{"formula": "tetragonal LaAu₂In₂", "sg": "I4/mmm, no. 139", "xc": "MACE-MPA-0 (machine-learned potential)", "cell volume per atom [Å3/atom]": 24.5}
{"formula": "ScZr5Rh6", "sg": "Cmmm", "xc": "PBEsol", "cell volume per atom [Å3/atom]": 17.1}
{"formula": "monoclinic ordered Ge₃Sn₁.₅Si₀.₅C₃", "sg": "Pm, no. 6", "xc": "PET-OMat-S+D3(BJ) (machine-learned potential)", "cell volume per atom [Å3/atom]": 15.6}
{"formula": "TiPtNiZn", "sg": "I-4m2", "xc": "r2SCAN", "cell volume per atom [Å3/atom]": 13.5}
{"formula": "rhombohedral CdIn₄As₄Se", "sg": "R3m, no. 160", "xc": "PBEsol", "cell volume per atom [Å3/atom]": 28.2}
{"formula": "orthorhombic Ir₄NiPd₄", "sg": "Imm2, no. 44", "xc": "r2SCAN", "cell volume per atom [Å3/atom]": 14.1}
{"formula": "PtCo2CuRuAl5", "sg": "Cm", "xc": "BEEF-vdW", "cell volume per atom [Å3/atom]": 14.3}
{"formula": "Mo4InGeC2", "sg": "P-6m2", "xc": "r2SCAN", "cell volume per atom [Å3/atom]": 14.0}
{"formula": "monoclinic KCl₂", "sg": "C2/m, no. 12", "xc": "HSE06", "cell volume per atom [Å3/atom]": 33.7}
{"formula": "tetragonal NiRu₈", "sg": "I4/mmm, no. 139", "xc": "PET-OMat-S (machine-learned potential)", "cell volume per atom [Å3/atom]": 13.5}
{"formula": "hexagonal Ti₂Ge", "sg": "P6₃/mmc, no. 194", "xc": "r2SCAN", "cell volume per atom [Å3/atom]": 15.6}
{"formula": "SrLa3Li2", "sg": "P4/mmm", "xc": "r2SCAN", "cell volume per atom [Å3/atom]": 35.1}
{"formula": "trigonal La₂Fe₃", "sg": "P3̄m1, no. 164", "xc": "PET-OMat-S (machine-learned potential)", "remark": "doubtful: it relaxed to a cell whose proportions differ from the given one's by over 8%", "cell volume per atom [Å3/atom]": 24.8}
{"formula": "monoclinic Bi₃SbSe₆", "sg": "P2₁/m, no. 11", "xc": "PBEsol", "cell volume per atom [Å3/atom]": 28.2}
{"formula": "cubic ZrBi", "sg": "P2₁3, no. 198", "measured": "ZrBi (Cmcm): volume = 24.80 Å³/atom (293 K, diffraction)", "xc": "PET-OMAD-S (machine-learned potential)", "cell volume per atom [Å3/atom]": 23.8}
{"formula": "tetragonal Ti₄Ru₅Ga", "sg": "P4/mmm, no. 123", "xc": "PET-OMat-S (machine-learned potential)", "cell volume per atom [Å3/atom]": 14.5}
{"formula": "monoclinic InAl₄GaTe₃Se₃", "sg": "Cm, no. 8", "xc": "r2SCAN+D3(BJ)", "cell volume per atom [Å3/atom]": 29.2}
{"formula": "orthorhombic HfNb₂WSi₂", "sg": "Fmm2, no. 42", "xc": "r2SCAN", "cell volume per atom [Å3/atom]": 16.3}
{"formula": "orthorhombic NaCa₃Bi₂H", "sg": "Immm, no. 71", "xc": "PET-OMAD-S (machine-learned potential)", "cell volume per atom [Å3/atom]": 25.9}
{"formula": "rhombohedral HfSe₂", "sg": "R3̄m, no. 166", "xc": "SCAN+rVV10", "cell volume per atom [Å3/atom]": 25.7}
{"formula": "PtPd5Cu6", "sg": "Cmmm", "xc": "r2SCAN", "cell volume per atom [Å3/atom]": 13.3}
{"formula": "orthorhombic Pt₅In₂Ga", "sg": "Pbam, no. 55", "xc": "GAM", "cell volume per atom [Å3/atom]": 16.8}
{"formula": "monoclinic Pb₂HgS₂I₂", "sg": "C2/m, no. 12", "xc": "r2SCAN", "cell volume per atom [Å3/atom]": 33.4}
{"formula": "tetragonal ordered Cd₀.₂Hg₀.₈S₀.₄Se₀.₆", "sg": "I4̄m2, no. 119", "xc": "r2SCAN", "cell volume per atom [Å3/atom]": 28.1}